Computed values

Compound; Symmetry; System; experimental value; Theory; Remark; Result
AuHf2; I4/mmm, tetragonal; -0.75% (001) biaxial strain; unstrained AuHf2 (I4/mmm): volume 20.19 Å³/atom (diffraction); GGA-PBEsol; -; volume 20 Å³ per atom
NbTaHfN3; P2_1/m, monoclinic; uniaxial strain ε = -2.4% along [100]; -; PET-OMat-S (machine-learned potential); -; "energy relative to the unstrained cell 5.526 meV/atom; uniaxial stress, positive in tension -6.172 GPa"
NbWC; P3m1, trigonal; -; -; PET-OMat-S (machine-learned potential); without LO-TO splitting; top optical phonon 643 cm⁻¹
ZnV2O6; C2; +0.75% biaxial strain in the (001) plane; -; GGA-PBEsol; -; "lattice constant b 3.633 Å; lattice constant c 6.710 Å; mean distance to the nearest neighbour 1.735 Å; shortest distance from Zn to its first shell of neighbours 1.911 Å"